{"formula": "La3ScBiSb3", "sg": "Amm2", "xc": "PET-OMat-S (machine-learned potential)", "cell volume per atom [Å³ per atom]": 33.2}
{"formula": "C20H12N4NiS8", "sg": "P-1", "case": "1 GPa", "observed": "C20H12N4NiS8 (P-1) at ambient pressure: volume 13.13 Å³/atom (293 K, diffraction)", "xc": "rVV10", "cell volume per atom [Å³ per atom]": 11.7}
{"formula": "GaAgZr", "sg": "P6_3/mmc", "xc": "OFR2", "cell volume per atom [Å³ per atom]": 17.8}
{"formula": "Al7P6Sb", "sg": "Cm", "xc": "GFN1-xTB (tight binding)", "cell volume per atom [Å³ per atom]": 21.8}
{"formula": "Nb7Ti", "sg": "P4/mmm", "xc": "SevenNet-l3i5 (machine-learned potential)", "cell volume per atom [Å³ per atom]": 18.1}
{"formula": "Be2Si2P3As", "sg": "Pm", "case": "P1 order with 50% unlike pairs", "xc": "HSE06", "cell volume per atom [Å³ per atom]": 17.0}
{"formula": "AlIn8", "sg": "I4/mmm", "xc": "PBEsol", "cell volume per atom [Å³ per atom]": 24.6}
{"formula": "Sc4N2Te3", "sg": "Pnma", "case": "[100] axis strained uniaxially by +3%", "xc": "r2SCAN+rVV10", "cell volume per atom [Å³ per atom]": 22.7}